Crystal & Symmetry & Case & Theory & Remark & Result & measured \\
\hline
TiGaBr6 & R-3 & - & PBEsol+DMFT & - & highest long-lived on-site d-electron moment in the paramagnetic (PM) phase 0.390 μ_B; highest instantaneous on-site magnetic moment of the d electrons 1.452 μ_B; mass enhancement m*/m 1.372 & - \\
SnSi8C & R3m & - & MGGAC & - & near-Fermi-level density of states (DOS, window half-width ≈ 0.2 eV) 0.093 states/eV per atom & - \\
PdS2O5 & C2/c & - & rev-vdW-DF2 & - & cell volume per atom 15 Å³/atom & - \\
RbCuMnTe2 & I-4m2 & - & PBEsol+DMFT & - & highest long-lived on-site d-electron moment in the paramagnetic (PM) phase 4.764 μ_B; highest instantaneous on-site magnetic moment of the d electrons 4.789 μ_B & - \\
cubic BaFeO3 & Pm-3m & +2.4% strain along [001], no Poisson relaxation & TPSS & - & net spin moment 0.7 μB/atom & unstrained BaFeO3 (cubic perovskite, Pm-3m): saturation moment per atom = 0.7 μB (powder, in a saturating field, magnetisation) \\
Sc2CuAl3 & P3m1 & - & r2SCAN meta-GGA & - & cell volume per atom 18 Å³/atom & - \\
Ir3SiO8 & Immm & - & MACE-MPA-0 (machine-learned potential) & without LO-TO splitting & highest-frequency Γ mode without LO–TO splitting 749 cm⁻¹ & - \\
TiWCo3 & Cc & - & HSE06 hybrid DFT & doubtful: it includes the strain energy of another functional's geometry & ΔHf 0.4 eV/atom & - \\